Simulation summary

Within revPBE, RuAl2 (No. 139) (remark: without LO-TO splitting) is found to have a top optical phonon of 428 cm-1.
Co3PdNi3 (No. 146) was studied in EAM (force field) (remark: without LO-TO splitting), where its top optical phonon equals 273 cm-1.
Within PET-MAD-S 1.6 (machine-learned potential), Nb4ZrN5 (Immm) (remark: without LO-TO splitting) is found to have a top optical phonon of 565 cm-1.
L12-ordered Fe3Pt (+2% (001) biaxial strain, out-of-plane dimension fixed) was studied in EAM (force field) (remark: without LO-TO splitting), where its top optical phonon equals 240 cm-1.
TiSi (Cmmm) (-1.2% uniaxial strain along [001]) was studied in MACE-MPA-0 (machine-learned potential) (remark: without LO-TO splitting), where its top optical phonon equals 385 cm-1.
Within MACE-MPA-0 (machine-learned potential), GeSiO4 (No. 65) (remark: without LO-TO splitting) is found to have a top optical phonon of 859 cm-1.
As measured, unstrained TiO2 (anatase, I41/amd) has a highest zone-centre phonon of 639 cm⁻¹ (powder, Raman). Within rigid-ion Morse (force field), anatase (titanium dioxide) (+1% uniaxial strain parallel to [001]) (remark: without LO-TO splitting) is found to have a top optical phonon of 777 cm-1.
Within PET-OMat-S+D3(BJ) (machine-learned potential), Al2SeS (No. 187) (remark: without LO-TO splitting) is found to have a top optical phonon of 471 cm-1.
Within GGA-PBE, a free-standing 2D crystal of WMoS4 (-1% in-plane biaxial strain) (remark: without LO-TO splitting) is found to have a top optical phonon of 452 cm-1.
Within GGA-PBEsol, Mg2ZnO3 (No. 139) (remark: without LO-TO splitting) is found to have a top optical phonon of 558 cm-1.
fluorite-type CoSi2 (Fm-3m) (-2.25% biaxial strain in the (111) plane) was studied in GFN1-xTB (tight binding) (remark: without LO-TO splitting), where its top optical phonon equals 354 cm-1.
Within r2SCAN+D3(BJ), Ga2TeSe (P-6m2) (at 1 GPa) (remark: without LO-TO splitting) is found to have a top optical phonon of 304 cm-1.
When BaTiO3 (R3m) is measured, the highest zone-centre phonon is 522 cm⁻¹ (single crystal, Raman scattering). Within GGA-PBEsol, rhombohedral barium titanate (remark: without LO-TO splitting) is found to have a top optical phonon of 514 cm-1.
When ZnTe (zinc blende, F-43m) is measured, the highest zone-centre phonon is 177 cm⁻¹ (single crystal, 300 K, off-resonance Raman). Within PET-OMAD-S (machine-learned potential), zinc telluride (No. 180) (remark: without LO-TO splitting) is found to have a top optical phonon of 203 cm-1.
Al2AsSb (No. 160) ((0001) plane strained biaxially by -0.75%) was studied in GGA-PBE (remark: without LO-TO splitting), where its top optical phonon equals 349 cm-1.
Within GGA-PBE, IrCuAl2 (No. 123) (remark: without LO-TO splitting) is found to have a top optical phonon of 379 cm-1.
NbW4Ge3Si7 (No. 8) was studied in PET-OMat-S (machine-learned potential) (remark: without LO-TO splitting), where its top optical phonon equals 386 cm-1.
YGe2NbO8 (No. 82) was studied in GGA-PBE (remark: without LO-TO splitting), where its top optical phonon equals 715 cm-1.
Within PET-MAD-S 1.6+D3(BJ) (machine-learned potential), In4Se3S (P3m1) (remark: without LO-TO splitting) is found to have a top optical phonon of 274 cm-1.
In experiments on CsCl (Pm-3m), the highest zone-centre phonon is 101 cm⁻¹ (film, far-infrared transmission). rock salt cesium chloride (No. 225) was studied in WC (remark: without LO-TO splitting), where its top optical phonon equals 95 cm-1.
Within PET-OMat-S (machine-learned potential), WCrO6 (P21) (remark: without LO-TO splitting) is found to have a top optical phonon of 1022 cm-1.
Within LDA, AuCu2 (No. 164) (remark: without LO-TO splitting) is found to have a top optical phonon of 247 cm-1.
Within MACE-MPA-0 (machine-learned potential), ScInGa2O6 (No. 164) (remark: without LO-TO splitting) is found to have a top optical phonon of 636 cm-1.
BaMg2Bi2 (No. 164) ((0001) plane strained biaxially by -1.5%) was studied in GGA-PBE (remark: without LO-TO splitting), where its top optical phonon equals 222 cm-1.
Li4WO4 (No. 87) was studied in PET-OMat-S (machine-learned potential) (remark: without LO-TO splitting), where its top optical phonon equals 716 cm-1.
When Si0.75Ge0.25 (diamond-type random alloy, Fd-3m) is measured, the highest zone-centre phonon is 502 cm⁻¹ (film, 300 K, Raman scattering). GeSi3 (No. 156) (pressurized to 2 GPa) was studied in GGA-PBEsol (remark: without LO-TO splitting), where its top optical phonon equals 502 cm-1.
When unstrained ZnSe (zincblende, F-43m) is measured, the highest zone-centre phonon is 207 cm⁻¹ (Raman scattering). zinc blende ZnSe ((001) plane strained biaxially by -1%) was studied in GGA-PBE (remark: without LO-TO splitting), where its top optical phonon equals 199 cm-1.
Within GGA-PBEsol, Ba2ZrSnO6 (No. 123) (+1% (001) biaxial strain, out-of-plane dimension fixed) (remark: without LO-TO splitting) is found to have a top optical phonon of 700 cm-1.
ZrVN2 (P4/mmm) was studied in GGA-PBEsol (remark: without LO-TO splitting), where its top optical phonon equals 585 cm-1.
Within PET-OMat-S (machine-learned potential), a sheet of SbI3 (-0.8% biaxial strain in its plane) (remark: without LO-TO splitting) is found to have a top optical phonon of 170 cm-1.
K2IrF6 (P-3m1) was studied in r²SCAN (remark: without LO-TO splitting), where its top optical phonon equals 609 cm-1.
AgInFe4O8 (No. 216) was studied in MACE-MPA-0 (machine-learned potential) (remark: not the ground state; without LO-TO splitting), where its top optical phonon equals 578 cm-1.